Within GGA-PBE, Na2HgSI (P4/mmm) (remark: doubtful) is found to have a mean density of states in a window of roughly ±0.4 eV centred on EF of 0.067 states/eV per atom.

Within GGA-PBEsol, the F_O defect (site 3 of 3) in ordered Mg0.8Zn0.2O (R-3m, rhombohedral) (1 in 20) (remark: doubtful) is found to have a net spin magnetisation per cell of 0.125 μB and a highest spin moment of any atom of 0.010 μB.

ScSn3 (P63/mmc) was studied in r²SCAN, where its cell volume per atom equals 24.6 A^3/atom.

Within GGA-PBEsol, Mg3CdZn2Se6 (P3m1, trigonal) is found to have a calculated widest band gap in the vicinity of the Fermi level of 1.218 eV and a calculated occupied-unoccupied gap of 1.218 eV.

Heusler LiAg2In(110) (9.4 Å film) was studied in r²SCAN, where its calculated energy band gap equals 0.00 eV.

Nb substituting for Mo in MoO3 (Pm-3m) (1 in 8) was studied in GGA-PBEsol (remark: doubtful), where its mean density of states in a window of roughly ±0.4 eV centred on EF equals 0.231 states/eV per atom.

Within PET-OMAD-S (machine-learned potential), ordered W0.5Mo0.5GeSi (P4mm, tetragonal) is found to have an isotropic shear modulus μ (Hill approximation) of 147.3 GPa, a VRH-averaged elastic modulus E of 352.2 GPa, an elastic stiffness c11 of 351.2 GPa, an elastic stiffness c12 of 113.9 GPa, an elastic stiffness c13 of 94.19 GPa and an elastic stiffness c33 of 430.9 GPa.

GdPd2P2 (I4/mmm, tetragonal) was studied in GGA-PBE, where its cell volume per atom equals 16.9 A^3/atom.

Within r²SCAN, substitutional vanadium on the Ta site (site 1 of 3) in TaSiC2 (P3m1, trigonal) (11.1% V) is found to have a mean density of states in a window of roughly ±0.4 eV centred on EF of 0.275 states/eV per atom.

NbV3Se8 (C2/m, monoclinic) was studied in HSE, where its net magnetization equals 0.35 μB/atom.

Within SevenNet-l3i5 (machine-learned potential), the (001) surface of Ta3Ge4Si2 (C222) (13.3 Å film) is found to have a surface energy of 1.34 J/m^2.

Within GGA-PBE, ordered Ta0.5Nb0.5 (Pm-3m, cubic) is found to have a mean density of states in a window of roughly ±0.4 eV centred on EF of 1.367 states/eV per atom, an isotropic shear modulus μ (Hill approximation) of 49.90 GPa, a VRH-averaged elastic modulus E of 137.2 GPa and a mixing energy relative to Nb and Ta in the Im-3m structure of -2.304 meV/atom.

β-Sn (I41/amd) was studied in vdW-DF-cx, where its mean density of states in a window of roughly ±0.4 eV centred on EF equals 0.510 states/eV per atom.

Within PBE+D3(BJ), a 2D sheet of 24H-CdI2 (3 layers) is found to have an electron affinity of 3.95 eV.

Within DFT-LDA, a 2D sheet of PbC2O4 (P-1, triclinic) (1 layer) is found to have an electron affinity of 3.32 eV.

Within GGA-PBE, pyrite-type PdSe2(110) (9.0 Å film) is found to have a mean density of states in a window of roughly ±0.2 eV centred on EF of 0.557 states/eV per atom.

Within GGA-PBE, a (001) surface slab of ScSb (about 12 Å thick, with Gd for the outermost Sc) is found to have a ⟨dNN⟩ of 2.955 angstrom, a distance between the outermost atomic planes of 9.465 angstrom and a nearest-neighbor distance between a substituted site and the rest of the film of 2.960 angstrom.

A 2D sheet of MoSSe (P-3m1, trigonal) (1 layer) was studied in r2SCAN+rVV10 (remark: doubtful: it includes the strain energy of another functional's geometry), where its ΔHf equals -0.82 eV/atom.

Within HSE06@PBE, cubic BN(110) (8.9 Å film) is found to have an electron affinity of 3.79 eV. In experiments on BN (cubic, F-43m), the electron affinity is -0.3 eV.

The neutral Ga_i defect in Ga3AsN2 (Cmc2_1, orthorhombic) (36-atom cell, from the pure elements) was studied in WC (remark: doubtful: it includes the strain energy of another functional's geometry), where its energy of formation equals 5.50 eV.

Within GGA-PBEsol, ordered Sn0.5Ge0.5(110) (F-43m, cubic) (4.3 Å film, hydrogen-capped) is found to have an electron affinity of 3.38 eV.

Te (C2, monoclinic) was studied in PBE+D3, where its cell volume per atom equals 33.7 A^3/atom. Experiment gives Te (P3121) a volume of 33.99 Å³/atom (diffraction).

LuSc3Au4Sn4 (P-43m, cubic) was studied in r2SCAN+rVV10 (remark: doubtful: the gap is so narrow that the bands may be inverted), where its electron band mass equals 0.58 m_0.

Within DFT-LDA, Al3Co (Pm-3m, cubic) is found to have a calculated energy band gap of 0.00 eV.

Within PBE0, YSc2N3(010) (C2/m, monoclinic) (9.9 Å film) is found to have an electron affinity of 1.43 eV.

Within SevenNet-l3i5 (machine-learned potential), AlIn2GaO6 (R3) is found to have a ΔHf of -1.95 eV/atom.

Within AM05, the (110) surface of HfTiGe2Si2 (F222) (4.4 Å film) is found to have a mean density of states in a window of roughly ±0.2 eV centred on EF of 0.598 states/eV per atom.

Within GGA-PBE, ZnSnO3 (C2/m, monoclinic) is found to have a lowest zone-centre optic mode frequency (negative when imaginary) of 71.74 1/cm.

Within optB88-vdW, a 2D sheet of MoPtS3Se (Pm, monoclinic) (3 layers) is found to have a net magnetization of 0.00 μB/atom.

Within GGA-PBE, a 2D sheet of ordered W0.5Mo0.5S1.5Se0.5 (Cm, monoclinic) (2 layers) (remark: doubtful) is found to have an electron affinity of 4.54 eV.

Within r²SCAN, Mg2Cu (Fddd, orthorhombic) is found to have a ΔHf of -0.10 eV/atom. As measured, it has a formation enthalpy of -6.95 kcal/mol (298 K).

The (001) surface of RbBSe3 (P21/c) (8.9 Å film) was studied in r²SCAN, where its ionization energy equals 4.80 eV.